When β-magnesium molybdate is calculated with HSE06, the cell length a is 10.30 angstrom, the lattice constant b is 9.309 angstrom, the lattice parameter c is 7.026 angstrom and the conventional unit-cell parameter β is 106.7 deg.
We ran r2SCAN on Ru incorporated on the Rh sublattice (RuRh) in ScRhCu2 (space group No. 123) (substitution level 1/8) and found that its cell length a is 3.698 angstrom, its lattice parameter c is 4.073 angstrom, its average of the 12 shortest interatomic distances from the doping site is 2.698 angstrom and its lattice volume change on a per-atom basis is -0.114 %.
We ran PBEsol on Ta incorporated on the Mg sublattice (Ta_Mg) in spinel Mg2VO4 (substitution level 1/8) and found that its cell length a is 8.417 angstrom, its average of the 6 shortest interatomic distances from the doping site is 2.005 angstrom and its lattice volume change on a per-atom basis is 3.273 %.
We ran r2SCAN on Ti3Ta3Si4 (space group C2) and found that its cell length a is 9.414 angstrom, its lattice constant b is 9.458 angstrom and its lattice parameter c is 3.439 angstrom.
We ran r2SCAN on Nb3Mo2Ru (space group No. 65) and found that its cell length a is 4.525 angstrom, its lattice constant b is 13.58 angstrom, its lattice parameter c is 6.398 angstrom, its crystal density is 9.659 g/cm^3, its average nearest-neighbor distance ⟨d_NN⟩ is 2.762 angstrom and its minimum distance between any two atoms is 2.756 angstrom.
When Rh3Pd (space group No. 123) is calculated with r2SCAN, the cell length a is 2.703 angstrom and the lattice parameter c is 7.672 angstrom.
When Al incorporated on the Si sublattice (AlSi) (5-fold site) in Ca2Pd4SnSi3 (space group No. 115) (substitution level 1/12) is calculated with r2SCAN, the cell length a is 4.235 angstrom, the lattice parameter c is 10.41 angstrom, the average of the 5 shortest interatomic distances from the doping site is 2.508 angstrom and the lattice volume change on a per-atom basis is 0.552 %.
When palladium trifluoride (space group No. 150) is calculated with r2SCAN, the cell length a is 5.495 angstrom and the lattice parameter c is 7.033 angstrom. Measurements on it find a = 5.05, c = 7.08 Å (diffraction).